We ran HSE06@PBE on the (010) surface of NaLiAl2O4 [C2/m] (7.1 Å film) and found that its calculated electronic band gap is 4.77 eV.

Measurements on Ni (Fm-3m) find a shear modulus of 76 GPa (electroformed), a Young's modulus of 210 GPa (298 K), a C11 of 250 GPa (298 K) and a C12 of 147 GPa (cubic, single crystal, 298 K). When Ni [Fm-3m] is calculated with PBEsol, the density of electronic states g(E) within roughly 0.4 eV on either side of the Fermi level is 1.508 states/eV per atom, the spin polarization near E$_F$ is -66.47 %, the G$_{VRH}$ is 110.4 GPa, the Young's modulus E in the Hill approximation is 285.5 GPa, the elastic stiffness constant C$_{11}$ is 322.7 GPa and the elastic stiffness constant C$_{12}$ is 183.9 GPa.

When a neutral Sb interstitial in BaPtSb [P-6m2] (24-atom cell, from the pure elements) is calculated with PET-OMat-S (machine-learned potential), the formation enthalpy is 1.39 eV.

We ran PET-MAD-S 1.6 (machine-learned potential) on C$_4$Nb$_2$TaTi [P4mm, No. 99] and found that its ΔH$_f$ is -0.82 eV/atom.

When a B$_{C}$ center (next to 1 Si) in C$_2$SiZr [R3m, No. 160] (1 in every 14, with +3.6% equibiaxial strain parallel to (0001) in the ordered crystal's frame) is calculated with PBE, the total spin magnetic moment of the cell is 1 Bohr magnetons and the largest single-site spin moment (m$_{max}$) is 0.203 Bohr magnetons.

When the BaIPSr(11$\bar{2}$0) surface [R3m, No. 160] (6.9 Å thick layer) is calculated with MACE-MPA-0 (machine-learned potential), the surface formation energy is 0.55 J/m².

We ran PBE on the rock-salt InN(0 0 1) surface (7.1 Å thick layer) (remark: doubtful) and found that its density of electronic states g(E) within roughly 0.2 eV on either side of the Fermi level is 0.145 states/eV per atom.

When the CN$_2$Nb$_2$Ti(0 1 0) surface [Imm2, No. 44] (4.3 Å thick layer) is calculated with PBEsol, the workfunction is 3.12 eV.

When ScZnInO4 [R3m] is calculated with SevenNet-0 (machine-learned potential), the G$_{VRH}$ is 48.39 GPa, the Young's modulus E in the Hill approximation is 130.8 GPa, the elastic stiffness constant C$_{11}$ is 235.5 GPa, the elastic stiffness constant C$_{12}$ is 148.2 GPa, the elastic stiffness constant C$_{13}$ is 91.92 GPa and the elastic stiffness constant C$_{33}$ is 202.3 GPa.

In the lab, InNSc3 (Pm-3m) shows a volume of 17.60 Å³/atom (diffraction). When antiperovskite InNSc$_3$ is calculated with PET-OMAD-S (machine-learned potential), the V/N is 17.2 Å³/atom.

We ran PET-OMat-S (machine-learned potential) on a neutral Cu vacancy in NiCuAl [P3m1] (27-atom cell, from the pure elements) and found that its formation enthalpy is 1.20 eV.

We ran GFN1-xTB (tight binding) on NbWS3Se [P3m1] (under +2% of biaxial strain in the (0001) plane) and found that its density of electronic states g(E) within roughly 0.4 eV on either side of the Fermi level is 0.503 states/eV per atom.

When the wurtzite MgTe(10$\bar{1}$0) surface (4.0 Å thick layer) is calculated with PBEsol, the EA is 2.96 eV.

When a C$_{N}$ center (site 4 of 6) in Al$_4$GaInN$_6$ [P3m1, No. 156] (1 in every 18 substituted) is calculated with HSEsol, the calculated largest energy gap near the Fermi level is 2.013 eV, the calculated HOMO-LUMO gap is 0.000 eV, the total spin magnetic moment of the cell is 0.997 Bohr magnetons and the largest single-site spin moment (m$_{max}$) is 0.283 Bohr magnetons.

We ran GFN1-xTB (tight binding) on AlInP2 [P-4m2] and found that its V/N is 23.8 Å³/atom.

We ran PW91 on a (0001) thin film of Li (thickness of about 10 Å, with substitution of the outermost Li by Sc) and found that its density of electronic states g(E) within roughly 0.2 eV on either side of the Fermi level is 1.368 states/eV per atom.

We ran MS2 on AuK$_5$P$_2$ [P6$_3$/mmc, No. 194] (remark: doubtful: it includes the strain energy of another functional's geometry) and found that its ΔH$_f$ is -0.38 eV/atom.

Measurements on O4PTi (Cmcm) find a = 5.298, b = 7.911, c = 6.347 Å (X-ray diffraction, on the paper's own axes). When O$_4$PTi [Cmcm, No. 63] is calculated with PBEsol, the a-axis length is 5.468 Å, the lattice parameter b is 8.015 Å and the c is 5.817 Å.

When a F$_{i}^{0}$ center in ordered Sn$_{0.25}$Si$_{0.75}$ [Cmcm, No. 63] (calculated in a cell of 32 atoms) is calculated with LDA, the calculated HOMO-LUMO gap is 0.000 eV.

We ran PBE on GeP$_4$Si$_2$ [P2$_1$/m, No. 11] and found that its V/N is 22.7 Å³/atom.

We ran MACE-MPA-0+D3(BJ) (machine-learned potential) on the (110) surface of antifluorite Na2S [Fm-3m] (7.0 Å film) and found that its surface formation energy is 0.64 J/m².

We ran PBEsol on a C$_{i}^{0}$ center in fcc Au (supercell size: 27 atoms, reference: pure elements) and found that its formation enthalpy is 4.45 eV.

When the Hg$_2$SeTe$_4$Zn$_3$(0 1 0) surface [Imm2, No. 44] (8.7 Å thick layer) is calculated with LDA, the calculated minimum direct band gap is 0.783 eV.

We ran SevenNet-0+D3(BJ) (machine-learned potential) on GeI$_2$LaY [R3m, No. 160] and found that its ΔH$_f$ is -1.48 eV/atom.